Simulation summary

r2SCAN+D3(BJ) predicts that the (0 0 1) surface of AgS8V4 (I-4m2) (film 14.4 angstroms in thickness) has a near-Fermi-level density of states (DOS, window half-width ≈ 0.2 eV) of 0.340 states/eV per atom, a spin polarization near the Fermi level of 70.16 % and a highest spin moment of any atom of 1.570 μ_B. PBEsol gives the (1 0 1) surface of powellite (calcium molybdenum oxide) (film 9.5 angstroms in thickness) a theoretical minimum direct energy gap of 3.680 eV. In the lab, bulk CaMoO4 (I41/a) shows a band gap of 3.87 eV (powder, optical band gap). r2SCAN gives Y4TaN5 (I4) a unit cell dimension a of 7.504 angstrom, a lattice parameter c of 4.861 angstrom, a density of 7.360 g cm⁻³, a mean distance to the closest neighbouring atom of 2.226 angstrom and a shortest interatomic contact of 2.001 angstrom. HSE03 gives the (11-20) surface of Cd3MgS2Se2 (R3m) (film 4.2 angstroms in thickness) a valence band maximum below the vacuum level of 6.48 eV. LDA gives Zn at the Cu position in L10 AuCu (sublattice concentration 1/16) (remark: doubtful: it includes the strain energy of another functional's geometry) an energy of substitution of -0.63 eV. PBEsol predicts that the (1 1 1) surface of K2PtCl6-type potassium hexachlorotitanate(IV) (film 16.9 angstroms in thickness) has a surface energy γ of 0.06 J m⁻². r2SCAN+rVV10 gives Zn at the Cr position in Ba2CrNbO6 (Fm-3m) (sublattice concentration 1/4) (remark: not the ground state) a total magnetization of the cell of 8 μ_B and a highest spin moment of any atom of 2.317 μ_B. HSEsol predicts that an ultrathin sheet of nickel(IV) oxide (P6_3mc) (4 monolayers) has an electron affinity χ of 6.95 eV. LDA predicts that a neutral Al interstitial in Ti2AlSn (P4/mmm) (32-atom cell, from the pure elements) (remark: doubtful: it includes the strain energy of another functional's geometry) has an E_f of 2.12 eV. SevenNet-0 (machine-learned potential) gives the (1 0 0) surface of N4TiW3 (Imm2) (film 4.3 angstroms in thickness) a surface energy γ of 1.63 J m⁻². PBEsol gives Bi at the Sn position in In2SnTe (I-42d) (sublattice concentration 1/8) a unit cell dimension a of 6.667 angstrom, a lattice parameter c of 13.11 angstrom, a ⟨dNN⟩ (dopant site, 4-fold coordination) of 2.917 angstrom and a ΔV_atom/V_atom of 0.942 %. HSE06 predicts that Nb5PdTa2 (I4/mmm) has a near-Fermi-level density of states (DOS, window half-width ≈ 0.4 eV) of 0.804 states/eV per atom.